Calculated properties

Compound  Symmetry  Method  Result  lab value
barium strontium oxide (BaSrO₂)  P4/mmm  AFQMC  cohesive energy 5.102 eV/atom  -
Rh₆ZnAgGa₄ intermetallic  I4/mmm  r2SCAN  density 10.69 g/cm³; mean distance to the nearest neighbour 2.575 Å; lattice constant a 4.239 Å; lattice constant c 18.49 Å; mean distance from Zn to its 8 nearest neighbours 2.717 Å; mean distance from Ag to its 8 nearest neighbours 2.717 Å  -
r-BN  R3m  HSE06  calculated band gap 5.39 eV  optical gap 5.95 eV (3-layer polytype, 8 K, micro-photoluminescence)
zinc gallium tin nitride (ZnGa₂SnN₄)  I-4  PBEsol  volume 12.3 Å³/atom  -